First-principles data

rVV10 gives ZnAg2SiS2Se2 [No. 42] (in the Ag2ZnGeS2Se2 lattice) a computed band gap of 0.30 eV.

rVV10 gives Ca2In2S5 [P-3m1] (+1.6% biaxial strain in the (0001) plane, other dimensions held) a computed band gap of 0.35 eV.

HSEsol predicts that TiW2Al [No. 44] has a computed band gap of 0.00 eV.

PBEsol gives AlBN2 [No. 26] (-0.5% (001) biaxial strain) a computed band gap of 3.96 eV.

AM05 gives Ag2TeS [Cmc21] a computed band gap of 0.00 eV.

HSE12 gives epsilon-titanium monoxide ((0001) biaxial strain, ε∥ = +4.5%, ε⊥ = 0) a computed band gap of 0.00 eV.

GW (G0W0 from HSE06) gives Al3GaN4 [No. 115] a computed band gap of 4.91 eV. Measurements on Al0.75Ga0.25N (alloy, wurtzite, P63mc) find a band gap of 5.25 eV (film, 300 K, deep-UV photoluminescence).

TASK predicts that ZnMg4O5 [No. 139] (at 12 GPa) has a computed band gap of 4.89 eV.

B1WC gives Zn2MgSrF8 [No. 65] (+0.8% (001) biaxial strain) a computed band gap of 6.71 eV.

HSEsol gives Ca3GaO [Pm-3m] (-0.8% biaxial strain in the (001) plane) a computed band gap of 0.00 eV.

HSE06 gives TlKSe2 [No. 140] a computed band gap of 1.90 eV.

B3LYP gives hexagonal diamond Si [P63/mmc] (+3% biaxial strain in the (10-10) plane) a computed band gap of 1.34 eV. In the lab, unstrained Si (4-layer polytype, P63/mmc) shows a band gap of 1.2 eV (optical transmission).

SCAN0 gives TaLiNaCsS4 [No. 82] (at 1 GPa) a computed band gap of 4.52 eV.

HSE06 gives SnAuNiPd [No. 119] a computed band gap of 0.00 eV.

HSE06+D3(BJ) predicts that ZrAl2N2 [No. 166] has a computed band gap of 0.00 eV.

PBEsol gives WNb2HfP4 [No. 25] a computed band gap of 0.00 eV.

PBEsol gives Ni4LiSb [No. 216] a computed band gap of 0.00 eV.

optB86b-vdW predicts that Zn2AgSrSi2 [No. 164] has a computed band gap of 0.00 eV.

HISS predicts that Ga2InN2As [No. 156] (+1.2% (10-10) biaxial strain) has a computed band gap of 0.00 eV.

DD-RSH-CAM gives BaCdAsH [P4/nmm] a computed band gap of 1.45 eV.

HSE06 gives InAl3N4 [P3m1] (+2% uniaxial strain along [0001]) a computed band gap of 2.37 eV.

HSEsol gives Cu [Fm-3m] (+5.4% shear strain between [001] and [110]) a computed band gap of 0.00 eV. When unstrained Cu (Fm-3m) is measured, the band gap is 0 eV (a metal, no gap).

B3LYP gives ZnMgO2 [No. 115] (+2% (001) biaxial strain) a computed band gap of 3.86 eV. In the lab, Mg0.5Zn0.5O (alloy) shows a band gap of 4.5 eV (film).

mBJ predicts that AlInN2 [No. 156] (under uniaxial strain of +1.5% in the [0001] direction, other dimensions fixed) has a computed band gap of 1.42 eV. Experimentally, Al0.5In0.5N (alloy, wurtzite, P63mc) has an optical gap of 2.56 eV (film, sputtered on sapphire, degenerate n-type 10^20-10^21 cm-3, Burstein-Moss shifted).